Q: What does rev-vdW-DF2 give for ScBN2 (space group Pmm2)?
A: The density is 3.178 g/cm³, the mean distance to the nearest neighbour is 1.592 Å, the lattice constant a is 4.762 Å, the lattice constant b is 6.361 Å, the lattice constant c is 5.781 Å and the mean distance from the Sc site to its 3 nearest neighbours is 2.111 Å.

Q: What does PBE give for scandium tantalum oxide (ScTaO<sub>4</sub>) (space group C2/c)?
A: The density is 7.093 g/cm³, the mean distance to the nearest neighbour is 1.950 Å, the lattice constant a is 6.800 Å, the lattice constant b is 10.77 Å, the lattice constant c is 4.957 Å and the β of the conventional cell is 131.6 °.

Task: estimate the PBEsol result for SbAlP2 (space group P-4m2).
Answer: density 3.581 g/cm³, mean distance to the nearest neighbour 2.447 Å, lattice constant a 3.963 Å, lattice constant c 6.221 Å and mean distance from the Sb site to its 4 nearest neighbours 2.688 Å

Q: What does r2SCAN give for PbZnSnSe4 (space group I-4)?
A: The density is 5.327 g/cm³, the mean distance to the nearest neighbour is 2.565 Å, the lattice constant a is 5.682 Å, the lattice constant c is 13.65 Å and the mean distance from the Sn site to its 4 nearest neighbours is 2.556 Å.

Q: What does PBE give for tantalum niobium vanadium oxide (TaNbV<sub>2</sub>O<sub>10</sub>) (space group Pm) (at 5 GPa)?
A: The density is 4.658 g/cm³, the mean distance to the nearest neighbour is 1.784 Å, the shortest distance from Ta to its first shell of neighbours is 1.831 Å, the longest distance from Ta to its first shell of neighbours is 1.908 Å and the change in volume is -15.33 %.

Q: What does PBEsol give for tin cadmium telluride (SnCdTe<sub>2</sub>) (space group R-3m)?
A: The density is 6.978 g/cm³, the mean distance to the nearest neighbour is 3.045 Å, the lattice constant a is 4.364 Å, the lattice constant c is 21.05 Å and the mean distance from the Cd site to its 6 nearest neighbours is 3.019 Å.

Task: estimate the r2SCAN result for MgZn2SeTe2 (space group Cm).
Answer: density 4.826 g/cm³, mean distance to the nearest neighbour 2.573 Å, lattice constant a 15.89 Å, lattice constant b 4.294 Å, lattice constant c 10.24 Å and β of the conventional cell 105.4 °

Task: estimate the PBE+D3(BJ) result for copper gallium chloride (CuGaCl<sub>4</sub>) (space group P2/m).
Answer: density 3.599 g/cm³, mean distance to the nearest neighbour 2.396 Å, lattice constant a 5.758 Å, lattice constant b 3.553 Å, lattice constant c 6.203 Å and β of the conventional cell 90.39 °

Q: What does PBEsol give for tetragonal SnP?
A: The density is 5.742 g/cm³, the mean distance to the nearest neighbour is 2.615 Å, the lattice constant a is 3.823 Å, the lattice constant c is 5.923 Å and the shortest distance from Sn to another atom is 2.615 Å.
As measured, it has a density of 5.68 g/cm³ (GeP type, tetragonal, high-pressure phase quenched to ambient, powder X-ray diffraction) and a = 3.831, c = 5.963 Å (GeP type, tetragonal, high-pressure phase quenched to ambient, powder X-ray diffraction).

Q: What does PBEsol give for Pt6PbSi2 (space group P-62m)?
A: The density is 16.64 g/cm³, the mean distance to the nearest neighbour is 2.495 Å, the lattice constant a is 6.928 Å, the lattice constant c is 3.442 Å and the mean distance from the Pb site to its 9 nearest neighbours is 2.742 Å.

Q: What does PBEsol give for the Ni-Pt-Ag-Au compound NiPtAg<sub>2</sub>Au<sub>4</sub> (space group P4/mmm)?
A: The density is 16.43 g/cm³, the mean distance to the nearest neighbour is 2.741 Å, the lattice constant a is 4.664 Å, the lattice constant c is 11.69 Å and the mean distance from the Au site to its first shell of neighbours is 2.900 Å.

Task: estimate the r2SCAN result for the Li-Pt compound LiPt<sub>7</sub> (space group Fm-3m) ([110] axis strained uniaxially by -0.8%).
Answer: density 19.27 g/cm³, mean distance to the nearest neighbour 2.736 Å, shortest distance from Li to its first shell of neighbours 2.736 Å, longest distance from Li to its first shell of neighbours 2.762 Å and mean transverse strain 0.261 %

Q: What does PBEsol give for NiRu2 (space group P-3m1)?
A: The density is 11.50 g/cm³, the mean distance to the nearest neighbour is 2.590 Å, the lattice constant a is 2.628 Å, the lattice constant c is 6.299 Å and the mean distance from the Ru site to its 3 nearest neighbours is 2.590 Å.

Q: What does PBE give for A-type Lu<sub>2</sub>O<sub>3</sub> (space group P-3m1)?
A: The density is 10.42 g/cm³, the mean distance to the nearest neighbour is 2.217 Å, the lattice constant a is 3.564 Å, the lattice constant c is 5.763 Å and the mean distance from the Lu site to its 7 nearest neighbours is 2.321 Å.
Experimentally, Lu2O3 (phase not stated) has a density of 9.42 g/cm³ (cubic).

Q: What does r2SCAN give for Sn2STe (space group P4/mmm)?
A: The density is 5.732 g/cm³, the mean distance to the nearest neighbour is 3.062 Å, the lattice constant a is 4.331 Å, the lattice constant c is 6.132 Å and the mean distance from the Sn site to its 6 nearest neighbours is 3.064 Å.

Task: estimate the PBEsol result for w-AlN.
Answer: density 3.253 g/cm³, mean distance to the nearest neighbour 1.891 Å, lattice constant a 3.114 Å, lattice constant c 4.983 Å and mean distance from the Al site to its 4 nearest neighbours 1.894 Å
As measured, AlN (P63mc) has a density of 3.255 g/cm³ (hexagonal, 298 K) and a = 3.11, c = 4.965 Å (cph).

Task: estimate the PBEsol result for the Na-In compound NaIn (space group Pmmn).
Answer: density 4.354 g/cm³, mean distance to the nearest neighbour 3.200 Å, lattice constant a 3.360 Å, lattice constant b 5.264 Å, lattice constant c 5.944 Å and mean distance from the In site to its 12 nearest neighbours 3.338 Å
When NaIn (B32, Fd-3m) is measured, the density is 4.7 g/cm³.

Q: What does PBEsol give for magnesium nickel oxide (MgNiO<sub>2</sub>) (space group R-3m)?
A: The density is 5.258 g/cm³, the mean distance to the nearest neighbour is 2.086 Å, the lattice constant a is 2.979 Å, the lattice constant c is 14.17 Å and the mean distance from the Mg site to its 6 nearest neighbours is 2.086 Å.

Task: estimate the PBEsol result for CuFe2Co2Ni7 (space group P-4m2).
Answer: density 9.155 g/cm³, mean distance to the nearest neighbour 2.440 Å, lattice constant a 3.501 Å, lattice constant c 10.42 Å and mean distance from the Cu site to its 12 nearest neighbours 2.483 Å

Task: estimate the rev-vdW-DF2 result for TiSi<sub>2</sub>C<sub>3</sub> (space group Imm2).
Answer: density 3.420 g/cm³, mean distance to the nearest neighbour 1.804 Å, lattice constant a 2.793 Å, lattice constant b 3.065 Å, lattice constant c 15.89 Å and mean distance from the Ti site to its 2 nearest neighbours 2.010 Å

Task: estimate the PBEsol result for the Ni-Ta compound NiTa<sub>2</sub> (space group Fm-3m) ([001] axis strained uniaxially by -0.8%).
Answer: density 13.73 g/cm³, mean distance to the nearest neighbour 2.547 Å, shortest distance from Ta to its first shell of neighbours 2.547 Å, longest distance from Ta to its first shell of neighbours 2.547 Å and mean transverse strain 0.295 %

Q: What does PBE give for Al2NP (space group P3m1)?
A: The density is 2.691 g/cm³, the mean distance to the nearest neighbour is 2.037 Å, the lattice constant a is 3.487 Å, the lattice constant c is 5.800 Å and the mean distance from the Al site to its first shell of neighbours is 2.099 Å.

Q: What does PBEsol give for Sn<sub>5</sub>S<sub>4</sub>Te (space group I4/m)?
A: The density is 5.614 g/cm³, the mean distance to the nearest neighbour is 2.781 Å, the lattice constant a is 9.244 Å, the lattice constant c is 5.880 Å and the mean distance from the Sn site to its 6 nearest neighbours is 2.933 Å.

Task: estimate the PBEsol result for TiSi<sub>3</sub>O<sub>8</sub> (space group R3m).
Answer: density 1.918 g/cm³, mean distance to the nearest neighbour 1.630 Å, lattice constant a 5.380 Å, lattice constant c 26.95 Å and mean distance from the Ti site to its 4 nearest neighbours 1.780 Å

Q: What does r2SCAN give for the Ti-W-Al compound TiWAl<sub>6</sub> (space group Cmmm)?
A: The density is 5.415 g/cm³, the mean distance to the nearest neighbour is 2.681 Å, the lattice constant a is 5.362 Å, the lattice constant b is 8.386 Å, the lattice constant c is 5.368 Å and the mean distance from the W site to its 12 nearest neighbours is 2.780 Å.

Q: What does r2SCAN+rVV10 give for magnesium tin selenide (MgSnSe<sub>2</sub>) (space group P4/nmm)?
A: The density is 4.331 g/cm³, the mean distance to the nearest neighbour is 2.710 Å, the lattice constant a is 5.153 Å, the lattice constant c is 8.692 Å and the mean distance from the Se site to its 4 nearest neighbours is 2.710 Å.

Q: What does PBE+D3(BJ) give for Bi4O3S3 (space group C2)?
A: The density is 7.845 g/cm³, the mean distance to the nearest neighbour is 2.373 Å, the lattice constant a is 11.82 Å, the lattice constant b is 3.774 Å, the lattice constant c is 10.96 Å and the β of the conventional cell is 122.0 °.

Q: What does r2SCAN give for Cu2PbO2 (space group C2/c)?
A: The density is 8.071 g/cm³, the mean distance to the nearest neighbour is 1.935 Å, the lattice constant a is 8.147 Å, the lattice constant b is 8.341 Å, the lattice constant c is 6.006 Å and the β of the conventional cell is 132.4 °.
Experiment gives Cu2PbO2 (C2/c) a = 8.223, b = 8.289, c = 6.015 Å (diffraction, on the paper's own axes).

Q: What does PBEsol give for cadmium mercury zinc selenide (Cd<sub>3</sub>HgZnSe<sub>5</sub>) (space group Cm)?
A: The density is 6.138 g/cm³, the mean distance to the nearest neighbour is 2.559 Å, the lattice constant a is 22.06 Å, the lattice constant b is 4.234 Å, the lattice constant c is 6.007 Å and the β of the conventional cell is 105.8 °.

Task: estimate the PBE result for vanadium niobium carbide (VNbC<sub>2</sub>) (space group Fd-3m).
Answer: density 6.857 g/cm³, mean distance to the nearest neighbour 2.145 Å and lattice constant a 8.664 Å

Q: What does PBEsol give for YO (space group F-43m) (+2% biaxial strain in the (110) plane)?
A: The density is 4.805 g/cm³, the mean distance to the nearest neighbour is 2.270 Å, the shortest distance from O to its first shell of neighbours is 2.270 Å, the longest distance from O to its first shell of neighbours is 2.282 Å and the strain normal to the (110) plane is -1.569 %.

Task: estimate the PBE+D3(BJ) result for HfPt2Te6 (space group C2/m).
Answer: density 9.311 g/cm³, mean distance to the nearest neighbour 2.735 Å, lattice constant a 20.13 Å, lattice constant b 4.010 Å, lattice constant c 5.898 Å and β of the conventional cell 91.32 °